Simulation summary

## tetragonal Ba₂ZrTiO₆ in No. 99
PBE results
formation energy: -3.23 eV/atom

## Ca2PbO4 in Pbam
PBEsol results
formation energy: -2.26 eV/atom

## Sn₂GeTe₅Se, sheet
PBE results
formation energy: -0.04 eV/atom

## rhombohedral Sb₂Se₂Te in No. 160
r²SCAN+D4 results
remark: doubtful: it includes the strain energy of another functional's geometry
formation energy: -0.23 eV/atom

## α-CsReO₄ in No. 141
r2SCAN results
formation energy: -1.98 eV/atom
observed: CsReO4 (Pnma): formation enthalpy = -1104 kJ/mol, or -1.907 eV/atom (evaluated thermochemical data)

## NiAg2Cu2Al5 in Cm
r2SCAN results
remark: doubtful: it includes the strain energy of another functional's geometry
formation energy: -0.20 eV/atom

## cubic BaSnO₃
PBE results
formation energy: -2.12 eV/atom

## orthorhombic HfGeTe₄ in No. 36
PET-MAD-S 1.6 (machine-learned potential) results
remark: doubtful: it includes the strain energy of another functional's geometry
formation energy: -0.52 eV/atom

## rhombohedral InCu₃O₂ in No. 166
SevenNet-0 (machine-learned potential) results
remark: doubtful: it relaxed to a cell whose proportions differ from the given one's by over 8%
formation energy: -0.53 eV/atom

## hexagonal SrAs in No. 189
PBEsol results
formation energy: -1.07 eV/atom

## hexagonal HfNbC₂ in No. 187
PBEsol results
formation energy: -0.70 eV/atom

## Ti3CrN4 in Pm-3m
PBEsol results
formation energy: -1.62 eV/atom